First-principles data

Within vdW-DF3-opt2, Cr<sub>5</sub>B<sub>3</sub> [I4/mcm, No. 140] is found to have a unit-cell parameter a of 5.409 Å and a unit cell dimension c of 9.895 Å. As measured, it has a = 5.473 Å (tetragonal).
Within PBE, B2 HfCo [Pm-3m] is found to have a unit-cell parameter a of 3.159 Å. As measured, it has a = 3.165 Å (primitive cubic, powder, mechanically alloyed).
monoclinic double perovskite Sr<sub>2</sub>YNbO<sub>6</sub> was studied in r²SCAN+D3, where its unit-cell parameter a equals 5.788 Å, its b equals 5.868 Å, its unit cell dimension c equals 10.038 Å and its β equals 125.02 deg.
Within revPBE+D3, TiMn<sub>2</sub> [P6<sub>3</sub>/mmc, No. 194] is found to have a unit-cell parameter a of 4.672 Å and a unit cell dimension c of 7.715 Å. In experiments on it, a = 4.831, c = 7.939 Å (MgZn2 type, X-ray diffraction).
Fe3Al2Si4 [Cmcm] was studied in vdW-DF2, where its unit-cell parameter a equals 3.689 Å, its b equals 12.475 Å and its unit cell dimension c equals 10.312 Å. Experimentally, Fe3Al2Si4 (Cmcm) has a = 3.669, b = 12.385, c = 10.147 Å (293 K, diffraction, on the paper's own axes).
Within LDA, Tl [P6<sub>3</sub>/mmc, No. 194] is found to have a unit-cell parameter a of 3.407 Å and a unit cell dimension c of 5.422 Å. In experiments on it, a = 3.456, c = 5.526 Å (α, 298 K).
Within BLYP, NaCl-type ThS is found to have a unit-cell parameter a of 5.823 Å. Experimentally, it has a = 5.685 Å (NaCl type, 298 K).
MgIn<sub>2</sub>S<sub>4</sub> [Imma, No. 74] was studied in HSE06, where its unit-cell parameter a equals 7.664 Å, its b equals 7.568 Å and its unit cell dimension c equals 10.717 Å.
HoCoO<sub>3</sub> [Pnma, No. 62] was studied in r2SCAN, where its unit-cell parameter a equals 5.413 Å, its b equals 7.320 Å and its unit cell dimension c equals 5.090 Å. In experiments on HoCoO3 (Pnma), a = 5.416, b = 7.375, c = 5.144 Å (diffraction, on the paper's own axes).
Within revPBE, orthorhombic CsPbBr3 [Pnma] is found to have a unit-cell parameter a of 8.638 Å, a b of 12.127 Å and a unit cell dimension c of 8.497 Å. Experimentally, it has a = 5.874 Å (perovskite, on the paper's own axes).
γ-WO<sub>3</sub> was studied in r²SCAN+D3 (remark: D3 may have made this false), where its unit-cell parameter a equals 7.305 Å, its b equals 7.479 Å, its unit cell dimension c equals 10.482 Å and its β equals 133.03 deg. Measurements on it find a = 7.297, b = 7.528, c = 7.68 Å (monoclinic, powder, P21/n setting, XRD Rietveld refinement, on the paper's own axes).
Within PBE+D3, defect chalcopyrite HgGa<sub>2</sub>S<sub>4</sub> is found to have a unit-cell parameter a of 5.525 Å and a unit cell dimension c of 10.263 Å. When it is measured, a = 5.507, c = 10.23 Å (defect chalcopyrite, 298 K).
Within optB88-vdW, Tl<sub>2</sub>Hg<sub>3</sub>S<sub>4</sub> [C2/c, No. 15] is found to have a unit-cell parameter a of 11.781 Å, a b of 6.790 Å, a unit cell dimension c of 13.320 Å and a β of 114.75 deg.
Within RPBE, BaCrO<sub>4</sub> [Pnma, No. 62] is found to have a unit-cell parameter a of 9.234 Å, a b of 5.894 Å and a unit cell dimension c of 7.564 Å. In the lab, it shows a = 9.103, b = 5.526, c = 7.337 Å (diffraction, on the paper's own axes).
Within optB88-vdW, c-BP is found to have a unit-cell parameter a of 4.553 Å. In experiments on it, a = 4.538 Å (zincblende, 298 K).
Within B3LYP, 1T-ZrSe<sub>2</sub> (remark: it relaxed far from the starting structure) is found to have a unit-cell parameter a of 3.872 Å and a unit cell dimension c of 9.538 Å. In the lab, it shows a = 3.79, c = 6.18 Å (CdI2 type).
ZnSO4·7H2O [P212121] was studied in RPBE, where its unit-cell parameter a equals 6.963 Å, its b equals 12.212 Å and its unit cell dimension c equals 12.780 Å.
EuGa<sub>2</sub>Se<sub>4</sub> [Fddd, No. 70] was studied in RPBE, where its unit-cell parameter a equals 13.098 Å, its b equals 21.924 Å and its unit cell dimension c equals 22.353 Å. In the lab, EuGa2Se4 (Fddd) shows a = 12.736, b = 21.336, c = 21.579 Å (diffraction, on the paper's own axes).
hcp Sc [P63/mmc] was studied in RPBE, where its unit-cell parameter a equals 3.341 Å and its unit cell dimension c equals 5.315 Å. When it is measured, a = 3.308, c = 5.265 Å (hexagonal).
Within LAK, YNiSb [F-43m] is found to have a unit-cell parameter a of 6.424 Å. As measured, it has a = 6.312 Å (diffraction).
Zr<sub>2</sub>Co [I4/mcm, No. 140] was studied in HSE06+D3, where its unit-cell parameter a equals 6.239 Å and its unit cell dimension c equals 5.616 Å. In the lab, it shows a = 6.367, c = 5.513 Å (CuAl2 type).
Within revPBE+D3, IrSb<sub>3</sub> [Im-3, No. 204] is found to have a unit-cell parameter a of 9.245 Å. Measurements on IrSb3 (Im-3) find a = 9.256 Å (skutterudite).
Within rVV10, Ba<sub>3</sub>Er<sub>2</sub>P<sub>4</sub>S<sub>16</sub> [Pbcn, No. 60] is found to have a unit-cell parameter a of 19.196 Å, a b of 10.284 Å and a unit cell dimension c of 12.660 Å. Experimentally, it has a = 19.078, b = 10.241, c = 12.568 Å (293 K, diffraction, on the paper's own axes).
Within revPBE+D3, Tl3VS4 [I-43m] is found to have a unit-cell parameter a of 7.477 Å. As measured, Tl3VS4 (I-43m) has a = 7.51 Å.